## YGa3N4 in I-42m
GGA-PBEsol results
remark: without LO-TO splitting
highest zone-center phonon: 631 cm-1

## CNiTi in P-62m
DFT-LDA results
density of states within about 0.2 eV of the Fermi level: 0.400 states/eV per atom

## ordered GaAs0.5Sb0.5 in Cm, -3% uniaxial strain along [100]
GGA-PBEsol results
lowest optical phonon at the zone centre (negative if imaginary): 40.30 cm⁻¹

## GaO3Y in R3c
mBJ results
hole mass (harmonic mean over directions): 2.529 m_e

## zinc-blende cadmium(II) sulfide, +2% uniaxial strain along [001]
r²SCAN results
remark: without LO-TO splitting
highest zone-center phonon: 231 cm-1
expt.: CdS (F-43m): highest zone-centre phonon = 246 cm⁻¹ (film, 4.1 nm, 100 K, in situ resonant Raman)

## Ga2GeMgN4 in I-42m
PET-OMat-S (machine-learned potential) results
bulk modulus: 155 GPa

## Mg3SSe2 in Immm, +2% biaxial strain in the (001) plane
GGA-PBEsol results
remark: without LO-TO splitting
highest zone-center phonon: 255 cm-1

## CoSiY in P4/nmm
SevenNet-l3i5 (machine-learned potential) results
shear modulus (Hill average): 44.50 GPa
Young's modulus (Hill average): 114.3 GPa
elastic constant C11: 165.2 GPa
elastic constant C12: 63.64 GPa
elastic constant C13: 70.80 GPa
elastic constant C33: 90.66 GPa

## ordered HgSe0.5Te0.5 in I-42d
DFT-LDA results
formation energy: -0.2 eV/atom

## AlHO3Sr2 in I4mm, at 12 GPa
r²SCAN results
lowest optical phonon at the zone centre (negative if imaginary): 149.7 cm⁻¹
mean electronic relative permittivity: 3.607
long-wavelength refractive index (mean over directions): 1.899
birefringence (extraordinary less ordinary index): 0.034

## Ca2In2S5 in P-3m1, -1.6% biaxial strain in the (0001) plane
HSE06+D3 results
strain normal to the (0001) plane: 1.259 %

## Cu3Ni in Pm-3m
GGA-PBEsol results
calculated band gap: 0.0 eV
expt.: Cu0.75Ni0.25 (alloy, Fm-3m): band gap = 0 eV (metallic, no gap)

## Mo6TaTi in Amm2
LDA (VWN) results
density of states within about 0.2 eV of the Fermi level: 0.537 states/eV per atom

## BF5Li2 in I41/amd
r²SCAN results
static dielectric constant: 5

## BGa4Sb5 in Imm2
PET-OMAD-S (machine-learned potential) results
shear modulus (Hill average): 30.41 GPa
Young's modulus (Hill average): 76.97 GPa
Poisson's ratio (Hill average): 0.266
Vickers hardness (empirical estimate): 4.591 GPa
longitudinal speed of sound in a polycrystal: 4.074 km/s
transverse speed of sound in a polycrystal: 2.301 km/s

## KH2I in P21/m
rVV10 results
remark: without LO-TO splitting
highest zone-center phonon: 4266 cm-1